Simulation summary

monoclinic CaAuInGa (space group C2/m), pressurized to 4.5 GPa / HSE12 / calculated band gap 0.00 eV
rhombohedral B₂PSb (space group R3m) / PBEsol / lowest zone-centre optic mode frequency (negative when imaginary) 82.00 cm-1
tetragonal Mn₂InSn (space group P4/mmm) / PBEsol+DMFT (remark: not the ground state) / largest long-lived d-shell local moment in the paramagnetic state 3.066 μB / maximum equal-time d-shell moment 3.306 μB
orthorhombic ordered Ta₀.₅Nb₀.₅BiO₅ (space group Amm2) / r²SCAN+D3(BJ) / formation energy from the elements -1.70 eV/atom
hexagonal Mg₃BN₃, uniaxial strain ∥ [11̄00]: +1.5% / PBEsol / cell volume per atom 12.5 Å³ per atom [expt.: unstrained Mg3BN3 (P63/mmc): volume 12.46 Å³/atom (diffraction)]
tetragonal MgNi₂Al (space group P4/mmm) / r²SCAN+rVV10 / DOS near EF (about ±0.2 eV) 0.533 states/eV per atom / avg. Fermi velocity vF 4.838 10⁵ m/s
tetragonal NbMoN (space group P4/nmm), (001)-plane biaxial strain: +2%, cell clamped out of plane / PBEsol / DOS near EF (about ±0.2 eV) 0.330 states/eV per atom / strain energy Es 22.47 meV/atom / direction-averaged in-plane stress σip (positive for tension) 13.89 GPa
tetragonal LiSr₂NS (space group P4/mmm) / LDA / lowest zone-centre optic mode frequency (negative when imaginary) 23.77 cm-1